PBEsol predicts that SrNi₂F₆ (#162) has an atomic volume of 13.7 A^3/atom.
r²SCAN+D3(BJ)-ATM predicts that La3CuO6 (P2/m) has an atomic volume of 14.7 A^3/atom.
In experiments on FeN (F-43m), the volume is 9.99 Å³/atom (diffraction). LDA predicts that zincblende iron mononitride has an atomic volume of 9.0 A^3/atom.
AM05 predicts that RbLiSnBrCl₅ (#1) has an atomic volume of 32.1 A^3/atom.
r2SCAN predicts that PbTi₂SnO₆ (#38) has an atomic volume of 13.4 A^3/atom.
MACE-MPA-0 (machine-learned potential) gives Rh3NiAl4 (P4/mmm) an atomic volume of 13.2 A^3/atom.
SOGGA gives InGa₂P₂As (#44) an atomic volume of 22.4 A^3/atom.
PBEsol gives InSnAu₄Sb₂Bi₄ (#6) an atomic volume of 26.6 A^3/atom.
WC gives Na₃Ba₃SbBi₂ (#189) an atomic volume of 35.7 A^3/atom.
When CaH2 (Pnma) is measured, the volume is 11.98 Å³/atom (diffraction). PBEsol predicts that cotunnite-type calcium dihydride (#62) has an atomic volume of 11.4 A^3/atom.
MACE-MPA-0+D3(BJ) (machine-learned potential) gives Bi₃AsSe₃ (#11) an atomic volume of 29.1 A^3/atom.
LDA gives Li6AsP (Amm2) an atomic volume of 14.5 A^3/atom.
PBEsol gives Cs₄RhO₄ (#12) an atomic volume of 23.7 A^3/atom.
PBEsol gives Ag₄Zn₄In₃Ga (#156) an atomic volume of 17.9 A^3/atom.
PBEsol predicts that MgTi₂Mo (#123) has an atomic volume of 17.2 A^3/atom.
r²SCAN+D3(BJ) predicts that MgLa2ZrO6 (P21/c) has an atomic volume of 13.1 A^3/atom.